At the LDA level, In2TlK3I6 (Cm, no. 8) (remark: doubtful: it includes the strain energy of another functional's geometry) shows an energy relative to the composition-weighted average of KTlI2 and KInI2 in their R3m forms of -0.005 meV per atom.
According to PET-OMAD-S (machine-learned potential), PdSrSb (P-6m2, no. 187) (ε_[1-100] = +3%, uniaxial) has a wavenumber of the lowest-lying optical phonon at the Brillouin zone centre (negative if imaginary) of 75.38 cm^-1.
At the r2SCAN level, Ca3BaGe8 (R32, no. 155) (ε_[0001] = -3%, uniaxial) shows a strain averaged over the two transverse directions of 0.708 %.
At the MS0 level, LuCuO2 (P63/mmc) (-1% biaxial strain in the (10-10) plane) shows a strain energy of 4.489 meV per atom and an average in-plane stress (tensile positive) of -2.660 GPa.
At the r2SCAN level, Ga5As4P (Imm2, no. 44) shows a formation energy from the elements of -0.47 eV atom⁻¹.
At the MACE-MPA-0 (machine-learned potential) level, IrAgK2Cl6 (P-3m1, no. 164) (uniaxially strained by +1% along [1-100], zero transverse strain) (remark: without LO-TO splitting) shows a maximum zone-center phonon frequency (no LO-TO splitting) of 299 cm^-1.
When unstrained ZnS (F-43m) is measured, the band gap is 3.7 eV (295 K, optical transmission). At the HSE12s level, 15R-ZnS (ε_[11-20] = +1.2%, uniaxial) shows a calculated direct band gap of 3.555 eV.
At the HSE06 level, NbPt (Pmma) (+1.6% uniaxial strain along [001]) shows an atomic volume of 16.1 Å³/atom.